First-principles data

When the (010) surface of orthorhombic MgHg2Te3 [Imm2, No. 44] is calculated with r2SCAN+rVV10, the ionization potential is 5.54 eV.
We ran r2SCAN+U on KCuMg3V3O12 [C2/c] and found that its formation energy is -2.50 eV per atom.
We ran r2SCAN+U on monoclinic Ti2VO5 [C2/c, No. 15] and found that its density is 4.40 g/cm³ and its energy above competing phases is 11 meV/atom.
We ran HSE on chalcopyrite AgGaTe2 (temperature: 300) and found that its lattice thermal conductivity along c at 300 K by the Boltzmann equation in HSE06 is 2.08 W/(m K). Measurements on it find a thermal conductivity of 1 W/(m K) (chalcopyrite, 300 K).
When orthorhombic BaLaCuTe3 [Cmcm, No. 63] is calculated with HSE, the theoretical band gap is 1.40 eV.
We ran r²SCAN on orthorhombic PtAl5 [Cmmm, No. 65] and found that its net magnetic moment is 0.00 μB per atom.
We ran r²SCAN on rhombohedral Gd3GaO6 [R-3, No. 148] (temperature: 300) (remark: without scattering by spins) and found that its lattice thermal conductivity in its best direction at 300 K by the Boltzmann equation in r2SCAN is 6.55 W/(m K), its mean lattice thermal conductivity with one isotope of each element at 300 K by the Boltzmann equation in r2SCAN is 6.27 W/(m K), its lattice thermal conductivity along a at 300 K by the Boltzmann equation in r2SCAN is 6.55 W/(m K), its lattice thermal conductivity along b at 300 K by the Boltzmann equation in r2SCAN is 6.55 W/(m K) and its lattice thermal conductivity along c at 300 K by the Boltzmann equation in r2SCAN is 5.62 W/(m K). Experiment gives Gd3GaO6 (Cmc21) a thermal conductivity of 3.2 W/(m K) (polycrystal, 98% dense, 295 K, laser flash).
We ran strained cells' stresses (r2SCAN) on monoclinic AgGaGe2Se6 [Cc, No. 9] and found that its longitudinal modulus, as AMSET was given it is 40 GPa.
When tetragonal Rb3CuO2 [P41212, No. 92] is calculated with HSE, the theoretical band gap is 2.92 eV.
We ran r²SCAN on the (010) surface of Sr2ZnWO6 [P21/c] and found that its ionization potential is 6.18 eV.
When Y5Ru2O12 [C2/m] is calculated with Meep, on r2SCAN with the gap of HSE06, the wire-grid extinction ratio at 365 nm is 2.6 dB and the wire-grid transmittance at 365 nm is 90 %.
When spinel MgIn2O4 is calculated with r²SCAN, the bulk modulus is 148 GPa.
When tetragonal RbMg4P3 [P4/mmm, No. 123] is calculated with r2SCAN+rVV10, the lattice thermal conductivity along a at 300 K by the Boltzmann equation in r2SCAN is 4.05 W/(m K), the lattice thermal conductivity along b at 300 K by the Boltzmann equation in r2SCAN is 4.05 W/(m K), the lattice thermal conductivity along c at 300 K by the Boltzmann equation in r2SCAN is 0.92 W/(m K), the free path beyond which half of the heat is carried at 300 K by the Boltzmann equation in r2SCAN is 8.1 nm, the mean lattice thermal conductivity with one isotope of each element at 300 K by the Boltzmann equation in r2SCAN is 3.08 W/(m K) and the share of the heat-carrying phonons' scattering that is by four-phonon collisions at 300 K by the Boltzmann equation in r2SCAN is 20.1 %.
When monoclinic In2Te2Se [Cc, No. 9] is calculated with HSE, the formation energy is -0.50 eV per atom.
We ran phonons at Γ and the response to a field (r2SCAN+rVV10) on CuMg2InSe4 [I-42m] (temperature: 600, bands: hse06, carriers: electrons, doping: 19) and found that its static permittivity, as AMSET was given it is 8.8 and its polar phonon's effective energy is 32 meV.
We ran r²SCAN on the (011) surface of LiVN2 [Pna21] and found that its surface energy is 1.25 J/m².
We ran r²SCAN on the (100) surface of tetragonal LaPd8Cu4 [I4/mmm, No. 139] and found that its surface energy is 1.49 J/m².
We ran r2SCAN+rVV10 with independent particles and HSE06's gap, at 589 nm on monoclinic BeAl2SiN4 [Pc, No. 7] and found that its birefringence at 589 nm, if that lies below the direct gap is 0.034 and its refractive index at 589 nm, if that lies below the direct gap is 2.03.
We ran r²SCAN on the (041) surface of Sc2Cu3Al5 [Cmc21] and found that its surface energy is 1.54 J/m².
When LaMg5Ga2 [Immm] is calculated with r²SCAN, the net magnetic moment is 0.00 μB per atom.
When monoclinic Cu2ZnSiSe3S [Cm, No. 8] is calculated with HSE, the theoretical band gap is 1.82 eV.
We ran r²SCAN on rhombohedral Sc3AlO6 [R-3, No. 148] and found that its bulk modulus is 194 GPa.
When columbite MnNb2O6 is calculated with HSE, the theoretical band gap is 3.43 eV.
We ran Boltzmann equation in r2SCAN on monoclinic ordered Sr0.25Ca0.75O [C2/m, No. 12] (temperature: 300) and found that its mean lattice thermal conductivity at 300 K by the Boltzmann equation in r2SCAN is 7.82 W/(m K), its lattice thermal conductivity in r2SCAN at 300 K in the worst direction is 6.30 W/(m K), its ratio of the best direction's lattice thermal conductivity to the worst's at 300 K by the Boltzmann equation in r2SCAN is 1.56, its mean width of the phonons, as a share of their frequency, at 300 K by the Boltzmann equation in r2SCAN is 2.05 % and its share of the lattice thermal conductivity that is tunnelling between modes at 300 K by the Boltzmann equation in r2SCAN is 4.22 %.
We ran GGA-PBEsol on monoclinic Ti8C4N3 [C2/m, No. 12] and found that its density is 5.12 g/cm³, its energy above competing phases is 30 meV/atom and its states at Fermi level is 0.31 per eV per atom.
When trigonal LaBiMn4O12 [P-31m, No. 162] is calculated with r2SCAN+U, the shear modulus is 77 GPa and the Young's modulus is 201 GPa.
When rock-salt ScBi [Fm-3m] is calculated with r2SCAN, from the optical spectrum, the plasma energy of the free electrons is 2.49 eV.
When the (31-1) surface of Ba2SrWO6 [C2/m] is calculated with r²SCAN, the surface energy is 0.86 J/m².
When tetragonal K2MgGeTe4 [I-42m, No. 121] is calculated with DD-r2SCANH with spin-orbit coupling, the theoretical band gap is 1.56 eV.
When the (10-2) surface of Bi3FeO7 [P21] is calculated with r2SCAN+U, the ionization potential is 5.33 eV.
We ran r²SCAN on cubic V4W3Al [Im-3m, No. 229] and found that its bulk modulus is 236 GPa.
We ran r²SCAN on orthorhombic Mg7SiN6 [Ibam, No. 72] and found that its lattice thermal conductivity in its best direction at 300 K by the Boltzmann equation in r2SCAN is 9.09 W/(m K).